Computed values

GGA-PBEsol gives C2HfSi (P3m1) a lattice constant a of 3.365 Å, a lattice constant c of 5.320 Å, a density of 7.342 g/cm³, a mean distance to the nearest neighbour of 1.945 Å, a shortest distance from C to its first shell of neighbours of 1.849 Å and a longest distance from C to its first shell of neighbours of 2.233 Å. GGA-PBEsol gives Hf2Ge (I4/mcm) (at 9 GPa) a lattice constant a of 6.422 Å, a lattice constant c of 5.165 Å, a density of 13.40 g/cm³, a mean distance to the nearest neighbour of 2.694 Å, a shortest distance from Hf to its first shell of neighbours of 2.750 Å and a longest distance from Hf to its first shell of neighbours of 3.433 Å. Measurements on Hf2Ge (I4/mcm) at ambient pressure find a = 6.596, c = 5.291 Å (polycrystal, X-ray powder diffraction).